Simulation summary

| Formula | Symmetry | System | Theory | Remark | Result | experiment |
|---|---|---|---|---|---|---|
| Co3Pt2Cu3Al8 | Pmm2 | - | MACE-MPA-0 (machine-learned potential) | - | volume per atom 12.8 Å³/atom | - |
| monoclinic zinc diphosphide | - | (001) surface plane, 11.2-Å-thick slab | HSE06@PBE | - | calculated Eg^dir 0.858 eV | bulk ZnP2 (P21/c): band gap 1.6 eV (a direct gap, at an unstated temperature, from exciton absorption spectra) |
| YSc2AlN4 | Pmm2 | - | DFT-PBEsol | - | formation energy per atom -1.68 eV atom⁻¹ | - |
| hexagonal yttria | P-3m1 | v_O^0 center (4-fold site), 30-atom host supercell | DFT-HSE06 | - | calculated max. energy gap near EF 3.550 eV; calculated electronic gap between occupied and empty levels 1.924 eV | undoped Y2O3 (Ia-3): band gap 5.6 eV (approximate) |
| ZrTiN | Cmmm | (010) surface plane, 15.4-Å-thick slab | DFT-PBE | - | density of states N(E) averaged over approximately EF ± 0.2 eV 0.832 states/eV per atom | - |
| Ga6AlP2As5 | R3m | Se substituting for P (next to 4 Ga), 25% Se | DFT-PBEsol | - | calculated electronic gap between occupied and empty levels 0.000 eV | - |
| fcc nickel | - | (111) surface plane, 4.0-Å-thick slab | DFT-PBEsol | - | average nearest-neighbor distance 2.409 Å; film thickness (nucleus to nucleus) 1.950 Å; closest atom–atom distance 2.409 Å | - |
| CoNi | Fd-3m | (001) surface plane, 6.9-Å-thick slab | CHGNet 0.3.0 (machine-learned potential) | - | surface energy 1.77 J m⁻² | - |
| Hf3Nb2C5 | C2/m | - | rev-vdW-DF2 | - | density of states N(E) averaged over approximately EF ± 0.4 eV 0.279 states/eV per atom | - |
| Bi4Sb2Te9 | Cm | two-dimensional (2D) nanosheet, 1L | r²SCAN+D4 | doubtful | ionization potential (IP) 5.29 eV | - |
| BiInAsSb | R3m | (11-20) surface plane, 6.2-Å-thick slab | DFT-PBE | doubtful | density of states N(E) averaged over approximately EF ± 0.2 eV 0.527 states/eV per atom | - |
| TaSbNbVO10 | Pm | - | PBE0 | - | calculated bandgap 3.38 eV | - |
| BPC2 | P2221 | - | vdW-DF-cx | doubtful: it includes the strain energy of another functional's geometry | formation energy per atom 0.18 eV atom⁻¹ | - |
| hafnium monocarbide | - | slab cut parallel to the (001) plane, about 9 Å thick, with niobium in place of the outermost hafnium | DFT-PBEsol | - | calculated bandgap 0.00 eV | - |
| In3Al5P8 | Cm | Hg_Al center (site 4 of 5), 1-in-10 replacement | DFT (LDA) | doubtful: it includes the strain energy of another functional's geometry | energy of substitution 2.20 eV | - |
| cubic diamond (carbon) | - | (111) surface plane, H-capped slab of thickness 4.1 Å | DFT-HSE06 | - | E_vac − E_CBM 0.94 eV | - |
| Sn3S4Se2 | C2/m | two-dimensional (2D) nanosheet, 1L | PBE+D3(BJ) | - | calculated Eg^dir 0.981 eV | - |
| In2GaSb3 | I-4m2 | (100) surface plane, 4.5-Å-thick slab | DFT-PBEsol | - | E_vac − E_CBM 4.05 eV | - |
| HfPtS2Te2 | Pm | P_S center (next to 1 Hf and 2 Pt), 1-in-8 replacement | rev-vdW-DF2 | - | a 6.246 Å; lattice constant b 3.754 Å; c-axis length 6.135 Å; avg. dopant–NN distance (3 neighbors) 2.495 Å; volume change per atom -0.139 % | - |
| YMoSe3 | P3m1 | sheet, 1 layer | DFT (LDA) | - | density of states N(E) averaged over approximately EF ± 0.2 eV 0.593 states/eV per atom; spin polarisation near the Fermi level 2.64 %; maximum atom-resolved spin moment 0.877 μ_B | - |
| Y2PtPdBi2 | R3m | (11-20) surface, 7.0 Å film | DFT-PBEsol | - | average nearest-neighbor distance 2.799 Å; film thickness (nucleus to nucleus) 5.098 Å; closest atom–atom distance 2.708 Å | - |
| Pb2SeTe | R-3m | - | revTPSS | doubtful: it includes the strain energy of another functional's geometry | formation energy per atom -0.48 eV atom⁻¹ | - |
| HfZrCN | P3m1 | neutral C vacancy, 36-atom cell | DFT-PBEsol | - | average outward displacement of the defect's nearest neighbors 0.095 Å; maximum atomic displacement in the host lattice 0.159 Å | - |
| Sb2SeTe2 | Pm | - | PBE+D3(BJ) | - | formation energy per atom -0.17 eV atom⁻¹ | - |
| rock-salt lithium chloride | Fm-3m | (001) surface plane, 7.6-Å-thick slab | PBE+D3(BJ) | - | E_vac − E_CBM 0.53 eV | - |
| indium oxyfluoride | Fddd | - | DFT-PBE | - | a 7.169 Å; lattice constant b 8.514 Å; c-axis length 10.37 Å | a = 7.039, b = 8.356, c = 10.186 Å (diffraction, on the paper's own axes) |
| Sr2TeSe | P4/mmm | - | DFT-PBEsol | - | εs 13.2 | - |
| CdI2-type tin(IV) selenide | - | two-dimensional (2D) nanosheet, 2-layer slab | r²SCAN+rVV10 | - | E_vac − E_CBM 5.35 eV | SnSe2 (P-3m1): electron affinity 5.18 eV (n-type) |
| Al6SbP2As3 | Cm | - | GFN1-xTB (tight binding) | - | volume per atom 22.0 Å³/atom | - |
| boron nitride | P-6m2 | - | PBE0@PBE | - | calculated Eg^dir 6.563 eV | BN (hexagonal layered, P63/mmc): smallest direct gap 6.36 eV (film, 300 K, photocurrent excitation spectroscopy) |
| LaYC2I2 | Cm | - | PBE+D3(BJ) | - | formation energy per atom -1.08 eV atom⁻¹ | - |
| tetragonal barium peroxide | I4/mmm | - | WC | - | calculated bandgap 2.14 eV | - |